linear response in PBEsol predicts that SrSnP (space group P4/nmm) has an electron-phonon coupling parameter λel-ph of 0.48. Experimentally, it has an electron–phonon coupling constant of 0.55 (tetragonal CaGaN type, single crystal, by McMillan's formula, heat capacity with inverted McMillan formula). linear response in r2SCAN predicts that TcRu2Si2 (space group I4mm) has an electron-phonon coupling parameter λel-ph of 0.67. linear response in PBEsol predicts that TaVOs (space group P3m1) has an electron-phonon coupling parameter λel-ph of 0.25. linear response in PBEsol predicts that LiCaCeIr3 (space group R3m) has an electron-phonon coupling parameter λel-ph of 0.63. linear response in PBEsol gives Na2Ag (space group I4/mcm) an electron-phonon coupling parameter λel-ph of 0.19. linear response in PBEsol gives MnP-type ZrTe (space group Pnma) an electron-phonon coupling parameter λel-ph of 0.29. linear response in PBEsol predicts that TaV2Os (space group Fm-3m) has an electron-phonon coupling parameter λel-ph of 0.20. linear response in PBEsol predicts that RuIrBe2 (space group Fm-3m) has an electron-phonon coupling parameter λel-ph of 0.67. linear response in PBEsol predicts that δ′-niobium nitride has an electron-phonon coupling parameter λel-ph of 0.19. In experiments on NbN (phase not stated), the electron–phonon coupling constant is 0.95 (femtosecond pump-probe reflectivity). linear response in PBEsol predicts that AuSb3 (space group R-3m) has an electron-phonon coupling parameter λel-ph of 0.82. linear response in PBEsol predicts that Hf3Te2 (space group I4/mmm) has an electron-phonon coupling parameter λel-ph of 0.39. linear response in PBEsol predicts that CaPtP (space group P-6m2) has an electron-phonon coupling parameter λel-ph of 0.59. linear response in r2SCAN predicts that BaRhH8 (space group Fm-3m) has an electron-phonon coupling parameter λel-ph of 1.45. linear response in PBEsol predicts that Th2Sc (space group I4/mmm) has an electron-phonon coupling parameter λel-ph of 0.57. linear response in PBEsol gives YRhGeH (space group P4/nmm) an electron-phonon coupling parameter λel-ph of 0.44. linear response in PBEsol gives LaCuAl4Si2 (space group P4/mmm) an electron-phonon coupling parameter λel-ph of 0.59. linear response in PBEsol gives BaSr2Ca (space group P4/mmm) an electron-phonon coupling parameter λel-ph of 0.19. linear response in PBEsol gives Th2PoTe (space group P4/mmm) an electron-phonon coupling parameter λel-ph of 0.10. linear response in PBEsol gives BiPtTe (space group P3m1) an electron-phonon coupling parameter λel-ph of 0.58. linear response in PBEsol predicts that Au2HgTl2Bi (space group R3m) has an electron-phonon coupling parameter λel-ph of 0.70. linear response in PBEsol predicts that Li2CaAl (space group Fm-3m) has an electron-phonon coupling parameter λel-ph of 0.53. linear response in PBEsol predicts that CaNiAsH2 (space group P-6m2) has an electron-phonon coupling parameter λel-ph of 0.37. linear response in r2SCAN predicts that Li7Tl (space group Fm-3m) has an electron-phonon coupling parameter λel-ph of 0.51. linear response in PBEsol gives Sc2TcRh (space group Fm-3m) an electron-phonon coupling parameter λel-ph of 0.44. linear response in PBEsol gives LiScAl6 (space group Fm-3m) an electron-phonon coupling parameter λel-ph of 0.35. linear response in PBEsol gives LiPd2H2 (space group P-3m1) an electron-phonon coupling parameter λel-ph of 0.28. linear response in r2SCAN predicts that NaCaCu2P2 (space group P-3m1) has an electron-phonon coupling parameter λel-ph of 0.20. linear response in PBEsol predicts that Mg2PdSi2 (space group I4_1/amd) has an electron-phonon coupling parameter λel-ph of 0.61. linear response in PBEsol predicts that BaSr2Au (space group R-3m) has an electron-phonon coupling parameter λel-ph of 0.36. linear response in r2SCAN gives TcH (space group P63/mmc) an electron-phonon coupling parameter λel-ph of 0.41. linear response in r2SCAN predicts that HfCuSi2 (space group P4/nmm) has an electron-phonon coupling parameter λel-ph of 0.38. linear response in PBEsol gives LiNb2Se4 (space group P-3m1) an electron-phonon coupling parameter λel-ph of 0.58.